Relaxed structures from a DFT study of K on Zr's site in HfZrO4 (Cmmm)

They can include metastable forms and reference structures, such as a clean host or a free molecule. Learned potentials proposed many of the starting structures, and made any amorphous part.

A periodic cell (Hf12KO48Zr11, charge -3), relaxed in r2SCAN with forces of up to 0.15 eV/Å left:
72
Lattice="6.855 -6.8707 0 -6.855 -6.8707 0 0 0 -9.7154" pbc="T T T"
Hf -3.418 -10.314 -9.701
Hf 3.436 -10.292 -9.701
O 0.013 -12.411 -8.095
Zr 0.009 -10.296 -8.097
O -3.408 -9.19 -8.097
O 3.436 -8.917 -8.097
O -0.003 -8.191 -8.097
K -3.439 -6.863 -8.098
Zr 3.424 -6.865 -8.095
O -0.001 -5.539 -8.095
O 3.423 -4.814 -8.094
O -3.43 -4.54 -8.096
Zr 0.007 -3.428 -8.096
O 0.003 -1.321 -8.097
Hf 0 -13.738 -6.463
Hf -3.421 -10.311 -6.493
O -1.331 -10.316 -6.476
O 1.341 -10.285 -6.474
Hf 3.434 -10.285 -6.494
Hf -0.001 -6.866 -6.464
O 2.099 -6.872 -6.465
O 4.756 -6.867 -6.47
O -1.332 -3.418 -6.476
O 1.343 -3.436 -6.475
O -4.933 -6.882 -6.17
O -1.925 -6.865 -6.181
Zr 0.001 -10.302 -4.855
O -3.418 -9.014 -4.86
Zr -3.424 -6.867 -4.874
Zr 3.432 -6.867 -4.851
O -3.426 -4.722 -4.864
Zr 0.002 -3.431 -4.856
O -0.095 -12.394 -4.834
O 3.433 -8.963 -4.823
O 0.096 -8.211 -4.832
O 0.1 -5.523 -4.836
O 3.432 -4.773 -4.827
O -0.104 -1.34 -4.83
O 1.349 -10.355 -3.24
Hf -3.423 -10.301 -3.238
O -1.341 -10.253 -3.238
Hf -6.845 -6.868 -3.238
O -4.81 -6.868 -3.239
O -2.044 -6.865 -3.237
Hf -0.008 -6.864 -3.239
O 2.089 -6.867 -3.24
O 4.768 -6.865 -3.236
O -1.341 -3.488 -3.238
Hf -3.422 -3.443 -3.238
O 1.348 -3.378 -3.241
O 3.43 -8.963 -1.654
O 3.429 -4.774 -1.654
O -0.094 -12.393 -1.643
Zr 0.007 -10.299 -1.623
O -3.421 -9.016 -1.617
O 0.099 -8.208 -1.645
Zr -3.428 -6.871 -1.603
Zr 3.426 -6.869 -1.626
O 0.102 -5.522 -1.643
O -3.428 -4.723 -1.614
Zr 0.008 -3.427 -1.623
O -0.101 -1.34 -1.644
O -4.933 -6.884 -0.302
O -1.925 -6.869 -0.297
Hf -0.002 -13.731 -0.012
O -1.331 -10.319 -0.005
O 1.341 -10.287 -0.003
Hf -0.002 -6.86 -0.014
O 2.098 -6.868 -0.009
O 4.756 -6.864 -0.009
O -1.331 -3.422 -0.003
O 1.342 -3.441 -0.001

A periodic cell (Hf12KO48Zr11, charge -1), relaxed in r2SCAN with forces of up to 0.29 eV/Å left:
72
Lattice="6.855 -6.8707 0 -6.855 -6.8707 0 0 0 -9.7154" pbc="T T T"
O -1.408 -10.255 -9.7
O 1.3 -10.227 -9.709
Hf 3.388 -10.221 -9.676
O -4.753 -7.439 -9.7
O 2.157 -6.792 -9.694
Hf -0.043 -0.075 -9.691
O -4.187 -8.581 -8.954
O 0.052 -12.434 -8.122
Zr -0.018 -10.315 -8.098
O 3.436 -8.836 -8.069
O 0.012 -8.19 -8.089
Zr 3.482 -6.789 -8.068
O -0.062 -5.579 -8.065
O 3.428 -4.573 -8.099
O -3.548 -4.511 -8.111
Zr -0.024 -3.466 -8.115
O -0.073 -1.356 -8.069
K -2.996 -6.767 -8.011
O 1.301 -10.276 -6.471
Hf 3.393 -10.288 -6.498
O -1.408 -10.24 -6.493
Hf -6.772 -6.881 -6.458
O 2.167 -6.788 -6.462
O 4.799 -6.773 -6.463
O -1.367 -3.462 -6.478
O 1.346 -3.406 -6.499
Hf 0.067 -6.895 -6.435
O -4.838 -6.934 -6.287
Hf 3.391 -3.569 -6.308
O -1.83 -6.949 -6
O -3.457 -9.027 -4.865
Zr -3.444 -6.858 -4.879
O -3.471 -4.732 -4.872
Zr -0.038 -3.445 -4.862
O -0.025 -12.405 -4.839
Zr -0.011 -10.304 -4.847
O 3.428 -8.977 -4.807
O 0.197 -8.234 -4.806
Zr 3.501 -6.945 -4.833
O 0.153 -5.521 -4.825
O 3.425 -4.788 -4.824
O -0.084 -1.331 -4.817
O -1.391 -3.527 -3.258
O 1.319 -10.373 -3.225
Hf -3.466 -10.264 -3.223
O -1.363 -10.307 -3.229
Hf -6.804 -6.869 -3.221
O -4.768 -6.879 -3.2
O -2.039 -6.88 -3.2
Hf 0.029 -6.876 -3.246
O 2.138 -6.842 -3.247
O 4.808 -6.798 -3.203
Hf -3.471 -3.485 -3.225
O 1.316 -3.387 -3.242
O -3.413 -8.988 -1.709
O 3.422 -8.951 -1.669
O 0.1 -5.554 -1.67
O 3.397 -4.738 -1.651
Zr -0.026 -10.292 -1.609
O 0.172 -8.224 -1.648
Zr -3.326 -6.856 -1.616
Zr 3.419 -6.879 -1.639
O -3.506 -4.743 -1.552
Zr -0.055 -3.479 -1.639
O -0.075 -1.35 -1.632
O 0.122 -12.445 -1.525
O -1.852 -6.902 -0.356
Hf 3.34 -3.44 -0.104
Hf 0.069 -6.872 -0.013
O 4.801 -6.832 -0.005
O 1.25 -3.662 -0.049
O -1.385 -3.412 -0.003

A periodic cell (Hf12KO48Zr11, charge +1), relaxed in r2SCAN with forces of up to 0.51 eV/Å left:
72
Lattice="6.855 -6.8707 0 -6.855 -6.8707 0 0 0 -9.7154" pbc="T T T"
O -1.311 -10.267 -9.698
O 1.364 -10.221 -9.689
Hf 0.041 -6.819 -9.707
O 2.13 -6.822 -9.699
Hf 6.684 -6.841 -9.688
O 4.724 -6.724 -9.713
Hf -3.425 -3.494 -9.655
O -1.322 -3.451 -9.71
O -4.697 -8.821 -9.128
O 0.081 -12.385 -8.127
Zr 0.062 -10.257 -8.07
O 3.464 -8.934 -8.064
O -0.013 -8.136 -8.067
Zr 3.398 -6.893 -8.052
O 0.048 -5.478 -8.091
O -3.442 -4.668 -8.082
O 3.394 -4.609 -8.133
O -0.163 -1.293 -8.073
K -3.138 -7.144 -8.038
Zr -0.153 -3.399 -8
Hf 0.045 -13.687 -6.452
O -1.404 -10.258 -6.519
O 4.768 -6.715 -6.482
Hf -3.464 -3.519 -6.479
O 1.374 -3.359 -6.518
O 1.324 -10.272 -6.444
Hf 0.039 -6.81 -6.423
O 2.151 -6.786 -6.434
O -1.351 -3.45 -6.407
O -4.871 -6.942 -6.29
Hf 3.416 -3.699 -6.306
O -1.875 -6.799 -6.085
O -3.408 -9.065 -4.928
Zr -3.457 -6.874 -4.915
O -0.038 -12.362 -4.814
Zr -0.049 -10.246 -4.843
O 3.453 -9.018 -4.83
O 0.129 -8.17 -4.813
Zr 3.536 -6.987 -4.828
O 0.175 -5.465 -4.797
O -3.486 -4.768 -4.831
Zr 0.07 -3.376 -4.843
O -0.107 -1.289 -4.825
O 3.421 -4.817 -4.741
O 1.342 -10.309 -3.255
O 2.135 -6.91 -3.257
O -1.362 -3.497 -3.27
O -1.333 -10.266 -3.197
Hf -3.426 -10.214 -3.245
O -4.763 -6.962 -3.2
O -2.02 -6.895 -3.221
O 4.801 -6.854 -3.183
Hf -6.81 -6.827 -3.219
Hf 0.067 -6.817 -3.233
Hf -3.463 -3.489 -3.236
O 1.347 -3.29 -3.196
Zr -3.276 -6.895 -1.68
O 3.422 -4.808 -1.723
Zr -0.133 -3.379 -1.697
Zr 0.086 -10.237 -1.628
O -3.305 -9.047 -1.605
O 3.475 -9.026 -1.619
O 0.16 -8.165 -1.624
Zr 3.385 -6.986 -1.647
O 0.183 -5.448 -1.607
O -3.513 -4.796 -1.58
O -0.146 -1.305 -1.598
O 0.126 -12.4 -1.54
O -1.893 -6.822 -0.309
Hf 3.6 -3.66 -0.191
O -4.903 -7.619 -0.102
O 1.431 -3.233 -0.007

A periodic cell (Hf12KO48Zr11, atomic moments summing to 0.9 μB), relaxed in r2SCAN with forces of up to 0.91 eV/Å left:
72
Lattice="6.855 -6.8707 0 -6.855 -6.8707 0 0 0 -9.7154" pbc="T T T"
Hf 3.408 -10.272 -9.666
O -1.388 -10.241 -9.695
O 1.324 -10.232 -9.698
Hf 6.711 -6.877 -9.684
O 2.136 -6.796 -9.693
O -4.479 -8.61 -9.001
O 0.057 -12.407 -8.121
Zr 0.009 -10.281 -8.085
O 3.438 -8.873 -8.067
O 0.01 -8.165 -8.077
Zr 3.429 -6.829 -8.055
O -0.043 -5.542 -8.075
O -3.492 -4.575 -8.101
O 3.434 -4.589 -8.111
Zr -0.043 -3.429 -8.085
O -0.128 -1.317 -8.075
K -3.041 -6.892 -8.027
O 1.317 -10.278 -6.464
Hf 3.404 -10.327 -6.493
O -1.4 -10.246 -6.495
Hf -6.792 -6.857 -6.453
O 4.785 -6.749 -6.474
O -1.348 -3.451 -6.465
O 1.369 -3.387 -6.503
Hf 0.055 -6.855 -6.429
O 2.161 -6.778 -6.439
O -4.852 -6.946 -6.308
Hf 3.412 -3.64 -6.3
O -1.849 -6.901 -6.032
O -3.436 -9.046 -4.895
Zr -3.459 -6.866 -4.908
O -3.47 -4.748 -4.859
Zr -0.008 -3.419 -4.852
O -0.028 -12.391 -4.822
Zr -0.011 -10.28 -4.843
O 3.445 -8.998 -4.814
O 0.176 -8.209 -4.811
Zr 3.532 -6.967 -4.829
O 0.154 -5.497 -4.814
O 3.441 -4.806 -4.774
O -0.094 -1.311 -4.819
O 2.139 -6.86 -3.263
O 1.334 -10.354 -3.23
O -1.347 -10.275 -3.217
Hf -3.444 -10.235 -3.233
Hf -6.805 -6.851 -3.213
O -4.763 -6.911 -3.208
O -2.025 -6.89 -3.229
Hf 0.053 -6.856 -3.245
O 4.808 -6.844 -3.18
Hf -3.457 -3.49 -3.228
O -1.371 -3.507 -3.248
O 1.336 -3.353 -3.232
O -3.39 -9.006 -1.658
Zr -3.282 -6.862 -1.679
O 3.421 -4.771 -1.682
Zr 0.016 -10.262 -1.613
O 3.431 -8.982 -1.649
O 0.187 -8.197 -1.641
Zr 3.382 -6.932 -1.645
O 0.114 -5.522 -1.648
O -3.496 -4.771 -1.558
Zr -0.053 -3.444 -1.644
O -0.051 -1.328 -1.589
O 0.104 -12.419 -1.534
O -1.873 -6.929 -0.345
Hf 3.423 -3.546 -0.16
O -4.813 -7.485 -0.035
Hf 0.053 -6.849 -0.002
O 4.746 -6.792 -0.005
O 1.32 -3.598 -0.029
O -1.359 -3.413 -0.003

A periodic cell (Hf24KO96Zr23, charge -3), relaxed in r2SCAN:
144
Lattice="-13.71 0 0 -6.855 -6.8707 9.7154 -6.855 6.8707 9.7154" pbc="T T T"
K -10.293 0.001 1.619
Zr -3.43 0 1.619
O -15.815 0 3.24
Hf -13.706 0 3.25
Hf -6.862 0 3.249
O -4.753 0 3.241
O -11.786 -0.006 3.565
O -8.784 0.001 3.558
Zr -10.282 0.001 4.838
Zr -13.725 -3.427 4.86
Zr -6.842 -3.428 4.86
O -10.281 -2.143 4.868
O -3.428 -2.115 4.854
O -13.814 -1.342 4.891
O -6.758 -1.341 4.89
Zr -3.428 0 4.857
O -13.81 1.341 4.89
O -6.757 1.341 4.89
O -10.283 2.143 4.866
O -3.428 2.115 4.853
Zr -13.724 3.428 4.86
Zr -6.841 3.428 4.86
O -15.056 -3.465 6.489
O -5.509 -3.464 6.488
Hf -17.138 -3.439 6.493
O -12.365 -3.406 6.465
Hf -10.282 -3.433 6.46
O -8.201 -3.407 6.466
O -15.797 0.001 6.486
Hf -13.709 0 6.477
O -11.651 0 6.547
O -8.915 0 6.547
Hf -6.857 0 6.477
O -4.77 0 6.485
Hf -17.137 3.437 6.493
O -12.364 3.406 6.465
Hf -10.283 3.433 6.46
O -8.201 3.405 6.465
O -15.056 3.464 6.488
O -5.51 3.465 6.488
O -13.612 -5.53 8.064
O -6.954 -5.529 8.064
O -10.283 -4.756 8.1
O -17.138 -4.728 8.088
Zr -13.696 -3.443 8.093
Zr -6.869 -3.443 8.094
O -17.137 -2.091 8.061
O -10.283 -2.118 8.108
O -13.72 -1.326 8.104
O -6.847 -1.326 8.104
Zr -17.138 0 8.089
Zr -10.283 0 8.092
O -13.719 1.326 8.104
O -6.847 1.326 8.104
O -17.139 2.091 8.062
O -10.283 2.118 8.108
Zr -13.696 3.443 8.093
Zr -6.869 3.444 8.093
O -17.136 4.727 8.086
O -10.283 4.756 8.1
O -13.612 5.53 8.063
O -6.958 5.529 8.062
O -19.231 -3.417 9.697
Hf -17.137 -3.427 9.732
O -15.044 -3.418 9.697
O -12.363 -3.432 9.73
Hf -10.282 -3.438 9.713
O -8.202 -3.433 9.73
Hf -20.559 0 9.713
O -18.49 0 9.71
O -15.786 0.001 9.71
Hf -13.717 0.001 9.712
O -11.636 0 9.731
O -8.93 0 9.731
O -19.231 3.42 9.697
Hf -17.137 3.429 9.732
O -15.044 3.417 9.696
O -12.363 3.432 9.73
Hf -10.283 3.438 9.713
O -8.203 3.432 9.73
O -20.547 -5.548 11.334
O -13.725 -5.548 11.334
O -10.283 -4.755 11.334
O -17.138 -4.543 11.334
Zr -20.539 -3.442 11.334
Zr -13.734 -3.442 11.334
O -10.283 -2.113 11.334
O -17.137 -2.047 11.335
O -20.556 -1.325 11.334
O -13.72 -1.325 11.334
Zr -17.138 0.001 11.334
Zr -10.283 0 11.334
O -20.555 1.325 11.335
O -13.72 1.325 11.334
O -17.141 2.049 11.335
O -10.283 2.113 11.334
Zr -20.541 3.443 11.335
Zr -13.736 3.443 11.334
O -17.132 4.545 11.334
O -10.283 4.755 11.334
O -20.552 5.548 11.334
O -13.725 5.548 11.334
O -21.912 -3.433 12.938
Hf -17.137 -3.426 12.936
O -12.363 -3.432 12.939
O -22.64 0 12.938
O -11.636 0 12.938
O -21.913 3.431 12.938
Hf -17.138 3.43 12.937
O -12.363 3.432 12.939
O -19.231 -3.417 12.972
O -15.044 -3.418 12.972
Hf -10.282 -3.439 12.956
Hf -20.559 0 12.956
O -18.49 -0.001 12.959
O -15.786 0.001 12.959
Hf -13.717 0 12.956
O -19.231 3.421 12.972
O -15.044 3.417 12.972
Hf -10.283 3.438 12.956
O -17.137 -2.091 14.608
O -10.282 -2.118 14.561
O -20.557 -1.326 14.565
O -13.719 -1.326 14.565
Zr -23.993 -0.001 14.577
Zr -17.138 0.001 14.58
O -20.556 1.326 14.565
O -13.719 1.326 14.565
O -17.138 2.092 14.607
O -10.283 2.117 14.561
O -22.625 0.001 16.122
O -11.651 0 16.122
Hf -20.567 0 16.192
O -18.479 0 16.183
O -15.797 0.001 16.183
Hf -13.709 0 16.192
Zr -23.992 -0.001 17.831
Zr -17.138 0 17.812
O -25.495 -0.006 19.104
O -22.494 0 19.111
Hf -20.573 0 19.419
O -18.463 0 19.427
O -15.814 0 19.428
Hf -13.706 0 19.419

A periodic cell (Hf24KO96Zr23, charge -1), relaxed in r2SCAN with forces of up to 0.12 eV/Å left:
144
Lattice="-13.71 0 0 -6.855 -6.8707 9.7154 -6.855 6.8707 9.7154" pbc="T T T"
O -4.689 -0.003 0.018
Zr -3.355 -0.023 1.652
K -9.822 0.088 1.685
O -4.698 -0.022 3.233
O -15.753 -0.01 3.256
Hf -13.613 -0.022 3.251
Hf -6.785 -0.007 3.269
O -11.672 -0.092 3.438
O -8.683 -0.078 3.727
O -10.305 2.14 4.841
O -3.417 2.093 4.812
Zr -6.836 3.412 4.848
Zr -13.732 -3.426 4.86
Zr -6.83 -3.424 4.866
O -10.287 -2.158 4.907
O -17.118 -2.136 4.872
O -6.663 -1.364 4.904
O -13.763 -1.339 4.899
Zr -17.098 -0.022 4.864
Zr -10.29 0.013 4.853
O -13.714 1.325 4.869
O -6.701 1.335 4.895
Zr -13.71 3.422 4.859
Hf -17.15 3.427 6.41
O -8.221 3.384 6.43
Hf -17.133 -3.465 6.499
O -15.049 -3.487 6.497
O -5.498 -3.482 6.481
O -12.349 -3.41 6.471
O -8.185 -3.443 6.497
O -15.772 0.025 6.494
Hf -13.69 0.012 6.487
Hf -6.846 -0.02 6.473
O -4.739 0.012 6.491
O -15.056 3.438 6.466
O -12.369 3.407 6.48
Hf -10.298 3.405 6.469
O -5.521 3.451 6.477
Hf -10.272 -3.391 6.564
O -11.629 -0.005 6.553
O -8.905 -0.033 6.565
O -17.114 4.744 7.948
O -17.149 2.122 8.032
O -13.55 -5.526 8.064
O -17.194 -4.759 8.143
O -10.266 -4.764 8.12
Zr -6.825 -3.455 8.11
Zr -13.677 -3.439 8.1
O -17.121 -2.084 8.052
O -13.712 -1.317 8.113
O -6.801 -1.348 8.111
Zr -17.129 -0.007 8.082
Zr -10.262 0.017 8.103
O -13.712 1.341 8.114
O -6.882 1.287 8.084
O -10.278 2.119 8.112
Zr -6.914 3.39 8.07
Zr -13.728 3.459 8.091
O -10.272 4.753 8.09
O -13.545 5.535 8.052
O -6.901 5.509 8.066
O -6.701 -5.598 8.162
O -10.274 -2.114 8.151
O -19.295 3.203 9.632
Hf -17.209 3.436 9.567
Hf -10.265 -3.456 9.748
O -8.18 -3.474 9.723
O -19.211 -3.362 9.708
Hf -17.13 -3.363 9.745
O -15.044 -3.426 9.695
O -12.35 -3.444 9.741
Hf -20.546 -0.013 9.714
Hf -13.698 0.011 9.719
O -11.624 0.009 9.742
O -8.911 -0.004 9.735
O -18.465 0.069 9.723
O -15.783 0.08 9.721
O -12.385 3.439 9.73
Hf -10.299 3.442 9.722
O -8.221 3.442 9.73
O -15.107 3.515 9.718
O -18.442 6.31 9.698
O -8.889 6.838 9.704
Hf -6.874 6.786 9.732
O -17.884 5.167 10.434
O -20.473 -5.585 11.304
O -13.749 -5.562 11.345
O -10.253 -4.779 11.335
O -17.216 -4.514 11.321
Zr -20.521 -3.462 11.338
Zr -13.729 -3.438 11.333
O -10.262 -2.117 11.333
O -17.105 -1.961 11.346
O -20.53 -1.336 11.337
O -13.725 -1.316 11.34
Zr -10.259 0.003 11.328
Zr -17.121 0.1 11.33
O -20.56 1.304 11.35
O -13.725 1.342 11.341
O -10.281 2.111 11.334
O -17.135 2.323 11.336
Zr -20.537 3.405 11.31
Zr -13.743 3.451 11.329
O -10.274 4.748 11.345
O -20.595 5.507 11.349
O -13.721 5.563 11.335
O -21.895 -3.453 12.934
Hf -10.268 -3.453 12.934
Hf -17.141 -3.405 12.926
O -12.356 -3.44 12.926
O -22.621 -0.002 12.947
O -11.617 0.008 12.94
O -21.901 3.401 12.941
O -12.373 3.419 12.937
O -19.221 -3.391 12.974
O -15.051 -3.434 12.961
Hf -20.541 -0.016 12.958
Hf -13.691 0.008 12.958
O -18.45 0.084 12.966
O -15.774 0.093 12.954
Hf -10.277 3.424 12.96
O -19.195 3.471 12.957
O -15.1 3.518 12.957
Hf -17.154 3.306 13.162
O -10.272 -2.119 14.526
O -17.126 -2.092 14.608
O -20.526 -1.325 14.575
O -13.708 -1.322 14.567
Zr -17.088 -0.063 14.586
Zr -23.979 -0.004 14.558
O -20.527 1.328 14.565
O -13.699 1.327 14.575
O -23.983 2.105 14.57
O -17.12 2.087 14.656
O -22.601 0.008 16.143
O -11.606 -0.01 16.141
Hf -20.516 0.011 16.19
O -18.434 0.006 16.175
O -15.751 0.031 16.206
Hf -13.656 -0.015 16.196
Zr -23.889 -0.009 17.784
Zr -17.124 -0.014 17.806
O -22.404 -0.022 19.018
Hf -20.477 0.003 19.415

A periodic cell (Hf24KO96Zr23, charge +1), relaxed in r2SCAN with forces of up to 0.21 eV/Å left:
144
Lattice="-13.71 0 0 -6.855 -6.8707 9.7154 -6.855 6.8707 9.7154" pbc="T T T"
K -10.002 -0.304 1.68
Zr -3.455 -0.024 1.665
O -15.807 0.004 3.246
Hf -13.67 0.003 3.257
Hf -6.847 0.026 3.27
O -4.747 -0.042 3.258
O -11.727 -0.104 3.457
O -8.757 0.039 3.653
O -3.44 2.092 4.818
Zr -13.704 -3.407 4.917
Zr -6.889 -3.396 4.885
O -17.139 -2.152 4.884
O -10.278 -2.206 4.861
O -13.8 -1.334 4.896
O -6.761 -1.332 4.913
Zr -17.112 -0.031 4.87
Zr -10.317 -0.02 4.852
O -13.756 1.333 4.881
O -6.705 1.359 4.91
O -10.334 2.105 4.883
Hf -17.146 3.442 6.37
O -8.22 3.403 6.416
Hf -17.15 -3.497 6.487
O -15.063 -3.497 6.5
O -5.519 -3.464 6.47
O -12.354 -3.384 6.491
O -8.2 -3.443 6.516
O -15.79 -0.025 6.497
Hf -13.71 0.009 6.494
Hf -6.848 0.018 6.484
O -4.754 -0.037 6.499
O -15.05 3.443 6.468
O -12.368 3.435 6.454
Hf -10.316 3.413 6.462
O -5.521 3.504 6.497
Hf -10.274 -3.389 6.568
O -11.647 -0.034 6.557
O -8.909 -0.01 6.566
O -17.142 2.028 7.961
Zr -6.998 3.472 7.987
O -17.042 4.66 8.03
O -13.588 -5.534 8.053
O -17.231 -4.839 8.112
O -10.305 -4.768 8.114
Zr -13.698 -3.437 8.115
Zr -6.821 -3.426 8.114
O -17.122 -2.172 8.087
O -13.745 -1.315 8.126
O -6.814 -1.316 8.12
Zr -17.137 -0.137 8.078
Zr -10.275 0.017 8.094
O -13.71 1.35 8.107
O -6.796 1.378 8.133
O -10.28 2.124 8.106
Zr -13.661 3.469 8.059
O -10.265 4.748 8.094
O -13.604 5.544 8.054
O -6.992 5.537 8.071
O -6.741 -5.58 8.152
O -10.271 -2.11 8.15
Hf -16.979 3.196 9.481
O -18.618 6.103 9.571
Hf -13.69 -6.852 9.704
O -15.054 -3.462 9.696
Hf -10.277 -3.454 9.736
O -8.188 -3.469 9.716
O -19.211 -3.397 9.717
O -12.362 -3.424 9.737
Hf -20.555 0.011 9.717
O -18.468 0.046 9.716
Hf -13.706 0.025 9.717
O -11.63 0.013 9.738
O -8.916 0.019 9.728
O -15.8 0.103 9.717
Hf -10.294 3.439 9.72
O -8.182 3.418 9.72
O -15.044 3.488 9.711
O -12.363 3.455 9.734
O -19.137 3.652 9.7
O -11.611 6.835 9.728
Hf -7.036 6.856 9.729
Hf -17.134 -3.526 9.755
O -18.392 4.915 10.255
O -20.503 -5.571 11.293
O -13.713 -5.545 11.336
O -10.287 -4.781 11.325
O -17.158 -4.697 11.328
Zr -20.531 -3.433 11.329
Zr -13.743 -3.429 11.325
O -17.117 -2.073 11.335
O -10.258 -2.118 11.327
O -20.534 -1.308 11.338
O -13.757 -1.306 11.334
Zr -17.145 -0.03 11.326
Zr -10.265 -0.001 11.314
O -20.527 1.367 11.319
O -13.714 1.358 11.338
O -10.277 2.117 11.34
O -17.169 2.289 11.298
O -10.263 4.741 11.349
O -20.692 5.536 11.341
O -13.786 5.57 11.345
Zr -20.707 3.445 11.435
Zr -13.701 3.459 11.354
O -21.906 -3.456 12.922
Hf -17.138 -3.539 12.924
Hf -10.269 -3.461 12.913
O -12.352 -3.415 12.911
O -22.629 0.018 12.937
Hf -13.712 0.023 12.946
O -11.637 0.001 12.921
O -15.793 0.097 12.938
O -19.215 3.486 12.939
O -15.129 3.485 12.936
O -15.045 -3.456 12.969
O -19.222 -3.435 12.958
Hf -20.548 0.016 12.957
O -18.458 0.079 12.957
O -21.939 3.408 13.002
O -12.394 3.446 12.963
Hf -10.332 3.429 12.971
Hf -17.173 3.189 13.164
Zr -20.59 -3.441 14.549
Zr -13.656 -3.433 14.522
O -10.272 -2.124 14.512
O -20.543 -1.315 14.542
Zr -10.307 -0.006 14.513
O -17.12 -2.14 14.566
O -13.738 -1.305 14.557
Zr -17.08 -0.118 14.577
O -20.535 1.342 14.567
O -13.72 1.343 14.574
O -10.307 2.087 14.563
O -17.152 2.039 14.703
O -11.628 -0.069 16.132
O -22.621 -0.027 16.119
O -18.463 -0.047 16.149
Hf -20.522 0.006 16.172
O -15.785 0.013 16.209
Hf -13.689 0.015 16.182
Zr -23.868 -0.071 17.711
Zr -17.201 -0.009 17.792
O -22.497 -0.007 19.083
O -15.844 0.006 19.42

A periodic cell (Hf12KO48Zr11, charge +1), relaxed in HSE06 with forces of up to 0.55 eV/Å left:
72
Lattice="6.855 -6.8707 0 -6.855 -6.8707 0 0 0 -9.7154" pbc="T T T"
O -1.295 -10.273 -9.7
O 1.358 -10.226 -9.688
Hf 0.039 -6.815 -9.709
O 2.14 -6.839 -9.701
Hf 6.688 -6.844 -9.691
O 4.717 -6.727 -9.709
Hf -3.418 -3.498 -9.658
O -1.294 -3.455 -9.709
O 1.458 -3.105 -9.68
O -4.681 -8.805 -9.157
O 0.075 -12.379 -8.127
Zr 0.066 -10.26 -8.071
O 3.472 -8.934 -8.064
O -0.031 -8.145 -8.069
Zr 3.398 -6.907 -8.054
O 0.059 -5.467 -8.095
O -3.431 -4.673 -8.083
O 3.386 -4.619 -8.134
O -0.149 -1.304 -8.072
K -3.149 -7.156 -8.038
Zr -0.158 -3.401 -7.988
Hf 0.045 -13.685 -6.454
O -1.394 -10.258 -6.52
O 4.752 -6.732 -6.479
Hf -3.466 -3.524 -6.476
O 1.363 -3.354 -6.513
O 1.312 -10.272 -6.448
Hf 0.032 -6.81 -6.426
O 2.156 -6.803 -6.444
O -1.338 -3.45 -6.401
O -4.862 -6.93 -6.273
Hf 3.417 -3.703 -6.311
O -1.892 -6.783 -6.08
O -3.404 -9.059 -4.929
Zr -3.46 -6.874 -4.898
O -0.049 -12.352 -4.822
Zr -0.051 -10.246 -4.844
O 3.457 -9.015 -4.829
O 0.119 -8.175 -4.815
Zr 3.521 -6.989 -4.831
O 0.182 -5.458 -4.798
O -3.486 -4.772 -4.826
Zr 0.078 -3.375 -4.842
O -0.104 -1.298 -4.827
O 3.414 -4.823 -4.749
O 1.331 -10.306 -3.254
O -1.342 -3.498 -3.26
Hf 0.039 -13.693 -3.221
O -1.317 -10.274 -3.2
Hf -3.421 -10.214 -3.245
O -4.761 -6.96 -3.199
O -2.033 -6.892 -3.214
O 2.141 -6.92 -3.247
O 4.779 -6.852 -3.198
Hf 0.061 -6.813 -3.23
Hf -3.462 -3.491 -3.232
O 1.339 -3.288 -3.194
Zr -3.284 -6.901 -1.682
O 3.415 -4.819 -1.721
Zr -0.129 -3.37 -1.7
Zr 0.093 -10.237 -1.627
O -3.289 -9.049 -1.606
O 3.482 -9.021 -1.617
O 0.149 -8.174 -1.624
Zr 3.391 -6.99 -1.648
O 0.186 -5.436 -1.603
O -3.512 -4.805 -1.579
O -0.18 -1.306 -1.617
O 0.121 -12.393 -1.543
O -1.91 -6.816 -0.312
Hf 3.616 -3.675 -0.191
O -4.91 -7.648 -0.124

A periodic cell (Hf12KO48Zr11, charge -1), relaxed in HSE06 with forces of up to 0.42 eV/Å left:
72
Lattice="6.855 -6.8707 0 -6.855 -6.8707 0 0 0 -9.7154" pbc="T T T"
O -1.396 -10.256 -9.701
O 1.287 -10.231 -9.707
Hf 3.388 -10.217 -9.679
O -4.738 -7.441 -9.703
O 2.169 -6.797 -9.695
Hf -0.045 -0.073 -9.692
O -4.194 -8.565 -8.967
O 0.047 -12.427 -8.12
Zr -0.021 -10.315 -8.099
O 3.439 -8.834 -8.069
O 0.003 -8.197 -8.09
Zr 3.482 -6.801 -8.067
O -0.063 -5.57 -8.067
O 3.431 -4.588 -8.102
O -3.547 -4.505 -8.109
Zr -0.026 -3.465 -8.114
O -0.076 -1.362 -8.07
K -2.992 -6.762 -8.013
O 1.287 -10.279 -6.471
Hf 3.393 -10.282 -6.494
O -1.399 -10.243 -6.494
Hf -6.769 -6.881 -6.456
O 2.175 -6.796 -6.465
O 4.786 -6.782 -6.463
O -1.353 -3.465 -6.475
O 1.336 -3.407 -6.5
Hf 0.064 -6.895 -6.436
O -4.831 -6.931 -6.267
Hf 3.391 -3.578 -6.313
O -1.838 -6.942 -5.985
O -3.456 -9.025 -4.869
Zr -3.446 -6.859 -4.867
O -3.471 -4.735 -4.871
Zr -0.035 -3.446 -4.861
O -0.029 -12.398 -4.838
Zr -0.014 -10.305 -4.846
O 3.43 -8.969 -4.805
O 0.194 -8.242 -4.808
Zr 3.497 -6.944 -4.835
O 0.155 -5.513 -4.828
O 3.425 -4.794 -4.829
O -0.083 -1.34 -4.817
O -1.375 -3.525 -3.255
O 1.306 -10.371 -3.227
Hf -3.463 -10.268 -3.224
O -1.351 -10.304 -3.228
Hf -6.805 -6.866 -3.219
O -4.763 -6.877 -3.198
O -2.047 -6.874 -3.198
Hf 0.025 -6.874 -3.246
O 2.149 -6.844 -3.245
O 4.793 -6.805 -3.207
Hf -3.47 -3.485 -3.222
O 1.306 -3.386 -3.242
O -3.408 -8.984 -1.71
O 3.423 -8.942 -1.67
O 0.105 -5.546 -1.668
Zr -0.024 -10.292 -1.608
O 0.17 -8.23 -1.649
Zr -3.322 -6.86 -1.626
Zr 3.421 -6.878 -1.641
O -3.505 -4.751 -1.551
O 3.397 -4.745 -1.648
Zr -0.049 -3.478 -1.636
O -0.073 -1.357 -1.63
O 0.109 -12.436 -1.53
O -1.855 -6.897 -0.37
Hf 3.342 -3.442 -0.102
Hf 0.073 -6.874 -0.012
O 4.791 -6.831 -0.004
O 1.243 -3.65 -0.044
O -1.372 -3.413 -0.004
